DFT results

[hybrid DFT (HSE06)] PdLaGe2, thin film exposing the (001) face, approx. thickness 9 Å, Lu instead of the outermost La: electron work function = 4.4 eV
[DFT (PBEsol)] BiAgBa [P-6m2], (11-20) surface, 7.3 Å slab: electron work function = 3.3 eV
[DFT (r2SCAN)] nickel monoaluminide [P3m1], (11-20) surface, 6.8 Å slab: electron work function = 4.4 eV [measured: NiAl (CsCl structure (B2), Pm-3m): work function 4.81 eV ((110) face, photoemission low-energy cutoff)]
[r²SCAN+D3(BJ)] Sn4TaS5Se5 [Cm], free-standing 2D crystal, 1 ML (remark: doubtful): electron work function = 5.5 eV
[DFT (PBEsol)] Zr3O, (11-20) film, about 11 Å thick, with Hf for the outermost Zr: electron work function = 3.5 eV
[r²SCAN+SOC] NbPd [C2/m], (100) surface, 4.5 Å film: electron work function = 4.3 eV
[DFT (PBEsol)] AlNi2Nb [P4/mmm], (110) surface, 9.8 Å slab: electron work function = 4.4 eV
[mBEEF] AgAu8, thin film exposing the (110) face, thickness ≈ 12 Å, indexed as {100} in the underlying cubic cell, Pt substituted for the outermost Au: electron work function = 6.0 eV